First-principles data

* HfO2 (Pca21): PET-OMAD-S (machine-learned potential) V/N 10.9 Å3/atom [expt.: HfO2 (P21/c): volume 11.53 Å³/atom (diffraction)]
* AlGaSe$_{5}$ (aluminum gallium selenide) (I-4, tetragonal): LDA V/N 23.3 Å3/atom
* Cu$_{2}$ZnSnS$_{4}$ (copper zinc tin sulfide) (Pmn2$_{1}$, orthorhombic): r2SCAN0 V/N 19.9 Å3/atom [expt.: Cu2ZnSnS4 (I-4): volume 20.02 Å³/atom (293 K, diffraction)]
* AgAl intermetallic (P4$_{2}$/mmc, tetragonal): LDA V/N 15.7 Å3/atom [expt.: AgAl (R-3m): volume 17.18 Å³/atom (diffraction)]
* CoPdPt$_{2}$Ni$_{4}$Ge$_{2}$Si$_{2}$ (I4mm, tetragonal): HSE06 V/N 12.5 Å3/atom
* Zn$_{7}$SeS$_{5}$Te (Cm, monoclinic): PBEsol V/N 20.7 Å3/atom
* Sc$_{2}$InY$_{2}$N$_{5}$ (scandium indium yttrium nitride) (C2/m, monoclinic): HSE06 V/N 12.9 Å3/atom
* K$_{2}$SnBrI$_{3}$ (Immm, orthorhombic): PET-OMat-S (machine-learned potential) V/N 47.4 Å3/atom
* Ti$_{2}$HgCl$_{4}$ (titanium mercury chloride) (C2/m, monoclinic), at 2 GPa: PET-OMAD-S+D3(BJ) (machine-learned potential) V/N 20.6 Å3/atom
* Ta4Nb2C5N (Cm): r2SCAN V/N 11.4 Å3/atom
* Li$_{2}$GeSe$_{3}$ (Imm2, orthorhombic): B3LYP V/N 24.6 Å3/atom
* BaAg$_{2}$ intermetallic (P6/mmm, hexagonal): MACE-MPA-0 (machine-learned potential) V/N 30.9 Å3/atom [expt.: BaAg2 (Imma): volume 28.16 Å³/atom (diffraction)]
* MoWTi2Si2Ge6 (C2): PET-OMAD-S (machine-learned potential) V/N 14.7 Å3/atom
* CsClF$_{6}$ (R-3m, rhombohedral): HISS V/N 18.9 Å3/atom
* Cd$_{4}$S$_{2}$SeTe (I-42m, tetragonal): Stillinger-Weber (force field) V/N 27.7 Å3/atom
* TiTa$_{4}$Mo intermetallic (C2/m, monoclinic): r2SCAN V/N 17.4 Å3/atom
* SiGe$_{8}$C (R3m, rhombohedral): SCAN+rVV10 V/N 20.1 Å3/atom
* SrTiPt intermetallic (P4/nmm, tetragonal): HSE06 V/N 25.2 Å3/atom
* Cd$_{2}$Zn$_{3}$S$_{2}$Se$_{3}$ (R3m, rhombohedral), -1% biaxial strain in the (11-20) plane: PET-OMAD-S (machine-learned potential) V/N 23.0 Å3/atom
* Ag$_{2}$SnH$_{6}$ (silver tin hydride) (P-3m1, trigonal): MACE-MPA-0 (machine-learned potential) V/N 14.4 Å3/atom
* HfW$_{2}$O$_{8}$ (hafnium tungsten oxide) (P-3m1, trigonal): r2SCAN+D3(BJ)-ATM+SOC V/N 16.1 Å3/atom
* RbLiBr$_{2}$ (rubidium lithium bromide) (Immm, orthorhombic), at 3 GPa: WC V/N 27.0 Å3/atom [expt.: RbLiBr2 (Cmcm) at ambient pressure: volume 31.56 Å³/atom (diffraction)]
* LaYPS (R3m, rhombohedral): rMS-RPBEl V/N 24.4 Å3/atom
* CTe$_{2}$ (Pa-3, cubic), at 1.5 GPa: r2SCAN+D3(BJ) V/N 31.5 Å3/atom